First-principles data

With r²SCAN, we obtain for intermetallic Sc$_2$MnCo$_3$ (No. 164) a net moment of 0.80 μB/atom.
Calculations on orthorhombic IrSi (+4.5% [010] uniaxial strain) with PET-MAD-S 1.6 (machine-learned potential) yield a volume of 14.7 Å³/atom. In the lab, unstrained IrSi (Pnma) shows a volume of 13.99 Å³/atom (diffraction).
Calculations on Ag3AuHg2O8 (P-1) (-1% uniaxial strain along [100]) with GGA-PBEsol yield a hole mass (harmonic mean over directions) of 2.551 m_e, an energy relative to the unstrained cell of 0.432 meV/atom and a uniaxial stress, positive in tension of -0.927 GPa.
With GGA-PBEsol, we obtain for H$_6$VO$_3$F$_3$ (No. 160) (at 1.5 GPa) a largest spin moment on one atom of 1.843 μB.
Calculations on UPSe (No. 129) with HSE06 yield a density of states within about 0.2 eV of the Fermi level of 0.271 states/eV per atom, a spin polarisation near the Fermi level of 31.54 % and a largest spin moment on one atom of 1.998 μB. In the lab, UPSe (P4/nmm) shows an ordered moment of 1.35 μB (for U, 4 K, neutron powder diffraction).
With GGA-PBEsol, we obtain for HfTi$_3$Si$_2$C$_6$ (No. 156) (remark: doubtful) a hole mass (harmonic mean over directions) of 1.897 m_e.
With TASK, we obtain for yttrium tin telluride (Y$_2$SnTe$_4$) (No. 8) (at 0.5 GPa) a hole mass (harmonic mean over directions) of 0.741 m_e.
With MACE-MPA-0 (machine-learned potential), we obtain for Fe3CoSi4 (R3) a bulk modulus of 206 GPa.
With PET-OMAD-S (machine-learned potential), we obtain for Si$_3$C$_2$Ge (No. 21) a lowest optical phonon at the zone centre (negative if imaginary) of 143.2 cm⁻¹.
Calculations on intermetallic Ti$_3$MoCo$_2$ (No. 164) with MACE-MPA-0 (machine-learned potential) yield a shear modulus (Hill average) of 63.71 GPa, a Young's modulus (Hill average) of 171.2 GPa, an elastic constant C11 of 263.2 GPa, an elastic constant C12 of 138.8 GPa, an elastic constant C13 of 142.6 GPa and an elastic constant C33 of 265.5 GPa.
Calculations on wurtzite ZnTe (No. 186) with GLLB-SC yield a mean electron mass of 0.10 m_e. As measured, ZnTe (F-43m) has an electron mass of 0.124 m_e (conduction band edge).
With GGA-PBEsol, we obtain for intermetallic Co$_4$Pt$_5$Zn (No. 123) a longitudinal speed of sound in a polycrystal of 4.914 km/s, a transverse speed of sound in a polycrystal of 2.628 km/s and an elastic Debye temperature of 370.2 K.
With LDA, we obtain for intermetallic LaMnAl$_6$ (No. 123) (lattice parameters set to SrMnAl$_6$ values) a density of states within about 0.2 eV of the Fermi level of 0.621 states/eV per atom, a spin polarisation near the Fermi level of -35.42 %, a largest spin moment on one atom of 2.050 μB, a magnetocrystalline anisotropy (positive for an easy axis) of -0.010 meV/atom, a magnetocrystalline anisotropy per volume (positive for an easy axis) of -0.088 MJ/m³ and an orbital moment of the most magnetic element of 0.049 μB.
Calculations on sodium molybdenum fluoride (Na$_2$MoF$_6$) (No. 162) with PBEsol+DMFT yield a largest lasting moment of a d shell in the paramagnet of 1.898 μB and a largest instantaneous moment of a d shell of 2.116 μB.
With MS-PBEl, we obtain for cadmium tin arsenide (CdSnAs$_2$) (No. 31) (remark: doubtful: it includes the strain energy of another functional's geometry) an energy relative to the I-42d order of 44.55 meV/atom.
With GGA-PBEsol, we obtain for intermetallic AgCu$_4$PtSn$_2$ (No. 25) a density of states within about 0.2 eV of the Fermi level of 0.303 states/eV per atom.
With GGA-PBEsol, we obtain for cobalt rhodium chloride (CoRhCl$_6$) (No. 148) (remark: doubtful: the run may have ended in a false, metastable or unconverged electronic or spin state) a net moment of 0.45 μB/atom.
With PET-OMat-S (machine-learned potential), we obtain for TiNb11 (Cmmm) (-3% uniaxial strain along [100]) a volume of 18.2 Å³/atom.
Calculations on intermetallic Ba$_4$Ni (No. 221) with WC yield a theoretical band gap of 0.00 eV.
Calculations on HMnOCl (Cmc21) with HSE06 yield a largest spin moment on one atom of 4.589 μB.
Calculations on intermetallic TaPt$_6$Pb (No. 123) with GGA-PBEsol yield an energy of formation of -0.40 eV/atom.
Calculations on intermetallic TaNb$_3$Pt$_8$ (No. 71) with AM05 yield a theoretical band gap of 0.00 eV.
Calculations on erbium nickel oxide (ErNiO$_2$) (No. 166) with SevenNet-0 (machine-learned potential) (remark: not the ground state; doubtful: it relaxed to a cell whose proportions differ from the given one's by over 8%) yield a volume of 14.9 Å³/atom.
Calculations on C20H8S2 (P21/c) (at 1.5 GPa) with r2SCAN+D3(BJ)-ATM (remark: doubtful) yield a hole mass (harmonic mean over directions) of 3.228 m_e.